DFT results

Crystal & Space group & System & Method & Mean atomic volume [Å³/atom] & experiment \\
\hline
NiGeTe & R-3m & - & r²SCAN+rVV10 & 19.0 & - \\
Ba3V2O8 & R-3m & - & r²SCAN & 15.9 & volume = 15.70 Å³/atom (diffraction) \\
C3S2Cl4 & P-1 & - & vdW-DF2 & 23.1 & - \\
NaSiBO$_{4}$ & I-4 & - & r²SCAN & 10.7 & NaSiBO4 (P63): volume = 10.25 Å³/atom (diffraction) \\
KEuTa2O6 & Fm-3m & - & r²SCAN & 12.9 & - \\
Ba$_{2}$Cu(PO$_{4}$)$_{2}$ & C2/m & - & r²SCAN & 16.0 & - \\
CsAu5Se3 & Pmma & - & GGA-PBE & 35.0 & - \\
CoBeB & P4/nmm & - & GGA-PBE & 7.6 & - \\
K$_{2}$Hg(NO$_{3}$)$_{4}$ & I-42m & - & r²SCANh & 16.1 & - \\
CaCoN & P4$_{2}$/mmc & - & GGA-PBEsol & 14.3 & - \\
K2Be3S4 & Ibam & no spin & GGA-PBE & 19.2 & - \\
Mg$_{2}$AuIn$_{2}$ & Cmmm & - & GGA-PBE & 22.4 & - \\
CaMg$_{2}$Al$_{2}$N$_{4}$ & P4/m & - & GGA-PBE & 12.1 & - \\
Os$_{2}$WTe$_{3}$ & P4/mmm & - & r²SCAN & 23.4 & - \\
scheelite-type BaMoO4 & I41/a & - & GGA-PBE & 17.3 & volume = 16.67 Å³/atom (298 K, diffraction) \\
BaLaMn$_{2}$O$_{6}$ & R32 & - & r²SCAN & 11.9 & - \\
Na$_{5}$TlO$_{4}$ & Pnc2 & - & r²SCAN & 14.7 & - \\
Zr$_{2}$Al & Cmmm & - & r²SCAN & 20.4 & - \\
Zr4C3S & P63/mmc & - & GGA-PBE & 14.3 & - \\
Zr$_{2}$Mo$_{3}$B$_{14}$ & P-6m2 & - & r²SCAN & 9.0 & - \\
Mg(HF)$_{2}$(BF$_{4}$)$_{2}$ & P2$_{1}$/c & - & r²SCAN+rVV10 & 10.6 & - \\
Sc$_{5}$NiSi$_{4}$ & Cmcm & - & r²SCAN & 18.0 & - \\
TiTa$_{4}$MoSn$_{2}$ & P-4m2 & - & r²SCAN+rVV10 & 17.9 & - \\
monoclinic Bi$_{2}$O$_{3}$ & - & - & GGA-PBE & 16.7 & volume = 16.51 Å³/atom (diffraction) \\
Sr$_{2}$IrSi$_{3}$ & P6/mmm & - & r²SCAN & 23.1 & - \\
NaLiSe & Pnma & - & r²SCAN+rVV10 & 19.2 & - \\
VSbO4 & P21/m & - & r²SCAN+rVV10 & 15.2 & - \\
Ta$_{3}$GaC & Pm-3m & ISPIN = 1 & r²SCAN & 15.5 & - \\
BaZrTeO$_{6}$ & P-6c2 & - & r²SCAN & 16.2 & - \\
EuPt2 & Fd-3m & - & r²SCAN & 19.4 & volume = 18.59 Å³/atom (diffraction) \\
Rb$_{2}$PbSnO$_{3}$ & R3m & - & r²SCAN+rVV10 & 23.2 & - \\
Ca$_{2}$MgIr$_{3}$ & P6$_{3}$/mmc & - & r²SCAN & 18.5 & - \\